formula	space group	method	remark	result	experimental value
CaCo₂B₂N	No. 139	DFT-r2SCAN	-	crystal density 5.17 g/cm³	-
SrAg₂HfF₈	No. 47	DFT-r2SCAN	-	zz component of the Hf electric-field-gradient tensor in its principal axis system 24.7 ×10²¹ V/m²; EFG asymmetry parameter η at the Hf site 0.91; abs(CQ) for Hf 2015 MHz; maximum hafnium nuclear quadrupole resonance (NQR) frequency 393 MHz	-
Cs₂Li₂HfSe₄	No. 21	DFT-r2SCAN	-	r2SCAN band gap without spin-orbit coupling 2.98 eV	-
KLi2AcBi2	P-3m1	r2SCAN+rVV10	-	VB1–VB2 splitting 0.00 eV	-
CrPS₄ (chromium thiophosphate)	No. 12	r2SCAN+rVV10	-	calculated min. direct gap 1.34 eV	optical gap 1.4 eV (optical absorption edge)
Ca₂Si (dicalcium silicide)	No. 194	DFT-r2SCAN	-	zz component of the Si electric-field-gradient tensor in its principal axis system 1.55 ×10²¹ V/m²; EFG asymmetry parameter η at the Si site 0.00	-
SrPt₃Cu₂	No. 191	DFT-r2SCAN	-	lightness (L*) 83; redness (a*) -1; CIELAB b* (+ yellow, − blue) 4; colour coordinate C* (CIELAB) 5	-
AgCu₂TaSe₄	No. 111	r2SCAN+rVV10	-	zz component of the Ta electric-field-gradient tensor in its principal axis system 10.1 ×10²¹ V/m²; EFG asymmetry parameter η at the Ta site 0.00; abs(CQ) for Ta 778 MHz; maximum tantalum nuclear quadrupole resonance (NQR) frequency 167 MHz; zz component of the Se electric-field-gradient tensor in its principal axis system -6.52 ×10²¹ V/m²; EFG asymmetry parameter η at the Se site 0.07	-
CsReCl₆	No. 148	r2SCAN+rVV10	-	zz component of the Cs electric-field-gradient tensor in its principal axis system -1.67 ×10²¹ V/m²; EFG asymmetry parameter η at the Cs site 0.00; abs(CQ) for Cs 0.139 MHz; maximum cesium nuclear quadrupole resonance (NQR) frequency 0.030 MHz; zz component of the Re electric-field-gradient tensor in its principal axis system -10.9 ×10²¹ V/m²; EFG asymmetry parameter η at the Re site 0.00	-
YCo₂Sb₂	No. 139	DFT-r2SCAN	-	per-atom electron population of the occupied Sb(5p) states 3.6; Sb 5p-band center vs. EF (occupied states) -4.33 eV	-
La₂CoAl₈	No. 123	DFT-r2SCAN	-	Fermi-level DOS projected onto La 5d orbitals (per eV per La atom) 0.44; Fermi-level DOS projected onto La 4f orbitals (per eV per La atom) 0.078; Fermi-level DOS projected onto Co 3d orbitals (per eV per Co atom) 0.54; Fermi-level DOS projected onto Al 3p orbitals (per eV per Al atom) 0.20	-
Sc₂SiSe	No. 123	DFT-r2SCAN	-	intraband plasma frequency 2.87 eV; √⟨v_F²⟩ 5.34 ×10⁵ m/s; product of electrical resistivity ρ and carrier mean free path λ 34.8 ×10⁻¹⁶ Ω m²; min. plasma freq. 2.72 eV; largest principal plasma frequency 3.15 eV; resistivity × MFP along the best axis 33.2 ×10⁻¹⁶ Ω m²	-
YAg₆Ge₂	No. 123	DFT-r2SCAN	-	formation energy per atom -0.19 eV per atom	-
Ta₂CTe₂	No. 164	r2SCAN+rVV10	-	zz component of the Ta electric-field-gradient tensor in its principal axis system -4.42 ×10²¹ V/m²; EFG asymmetry parameter η at the Ta site 0.00; abs(CQ) for Ta 339 MHz; maximum tantalum nuclear quadrupole resonance (NQR) frequency 72.6 MHz; zz component of the C electric-field-gradient tensor in its principal axis system -0.06 ×10²¹ V/m²; EFG asymmetry parameter η at the C site 0.00	-
LaAu2Zn	Pnma	DFT-r2SCAN	-	Fermi-level DOS projected onto La 5d orbitals (per eV per La atom) 0.94; Fermi-level DOS projected onto La 4f orbitals (per eV per La atom) 0.094; Fermi-level DOS projected onto Au 5d orbitals (per eV per Au atom) 0.047; Fermi-level DOS projected onto Zn 3d orbitals (per eV per Zn atom) 0.007	-
Ti₂NiPtGe₂	No. 6	DFT-HSE06	-	calculated min. direct gap 1.00 eV; calculated band gap in the presence of spin-orbit coupling 0.69 eV; calculated Eg^dir (with SOC) 0.92 eV	-
Hf₃Ir₂Au₃	No. 189	DFT-r2SCAN	-	lightness (L*) 75; redness (a*) 6; CIELAB b* (+ yellow, − blue) 1; colour coordinate C* (CIELAB) 6	-
K₂LiUTe₄	No. 10	r2SCAN+rVV10	-	atomic volume 34.1 Å3/atom	-
Sc₅MgRh₄	No. 123	DFT-r2SCAN	-	zz component of the Mg electric-field-gradient tensor in its principal axis system 0.57 ×10²¹ V/m²; EFG asymmetry parameter η at the Mg site 0.00; abs(CQ) for Mg 2.74 MHz; maximum magnesium nuclear quadrupole resonance (NQR) frequency 0.822 MHz	-
Nb₂CuP	No. 11	DFT-r2SCAN	-	real part of the dielectric function at 633 nm 4.6; imaginary permittivity ε″ at 633 nm 23	-
C₁₃H₁₉ClGeN₂	No. 2	r2SCAN+rVV10 shifted to the HSE06 gap	-	long-wavelength refractive index 1.90; ion-clamped dielectric constant 3.63; refractive index at a wavelength of 589 nm 2.06; zero-frequency electronic birefringence Δn(0) 0.430; birefringence at 589 nm 0.637; Abbe's number 5.4	-
CuMg₂Cl₆	No. 12	r2SCAN+U+rVV10	-	mean Bader charge on copper atoms 1.05 e; mean Bader charge on magnesium atoms 1.74 e; mean Bader charge on chlorine atoms -0.75 e	-
BaPt₆Si₄	No. 1	DFT-r2SCAN	-	unscreened free-carrier plasma energy ħω_p 2.45 eV; lowest principal unscreened plasma frequency 2.17 eV; energy of the lowest plasmon mode 14.90 eV; localized surface plasmon resonance quality factor −ε1/ε2 at 633 nm 0.05; fraction of incident sunlight absorbed by an opaque specimen 45 %; daylight transmittance of a 10 nm film 30 %	-
YZrPt₂	No. 11	DFT-r2SCAN	-	atomic volume 20.6 Å3/atom	-
LiCa₂Rh₂	No. 71	DFT-r2SCAN	-	net magnetic moment μ 0.00 Bohr magnetons per atom	-
MgHf₂P₃	No. 164	DFT-r2SCAN	-	formation energy per atom -1.19 eV per atom	-
Sc₅Sn₂Sb	No. 140	DFT-r2SCAN	-	density of states at the Fermi level with spin-orbit coupling 0.80 per eV per atom	-
Hf2FeAl3	R-3m	DFT-r2SCAN	-	absorption cross section per particle volume (C_abs/V) for a small sphere immersed in water, 400 to 700 nm 15 μm²/μm³; absorption cross section per particle volume (C_abs/V) for a small sphere immersed in water, 700 to 1350 nm 5.5 μm²/μm³	-
HgVF₆	No. 148	DFT-r2SCAN	-	electron effective mass in the ab plane 4.6 m₀; electron mass parallel to the c-axis 5.4 m₀	-
Sc4IrCu3	R-3m	DFT-r2SCAN	metallic, and in good metals electrons carry most of the heat	B/G 2.44; longitudinal wave speed cL 5.00 km/s; transverse sound velocity 2.57 km/s; mean acoustic wave velocity 2.88 km/s; characteristic Debye temperature Θ 335 K; theoretical minimum κL 0.86 W m-1 K-1	-
CuAsSe	No. 164	DFT-r2SCAN	-	lightness (L*) 64; redness (a*) 4; CIELAB b* (+ yellow, − blue) 2; colour coordinate C* (CIELAB) 5	-
ordered Hg₀.₅Zn₀.₅Se	No. 160	DFT-HSE06	-	calculated min. direct gap 0.76 eV; calculated band gap in the presence of spin-orbit coupling 0.62 eV; calculated Eg^dir (with SOC) 0.62 eV	-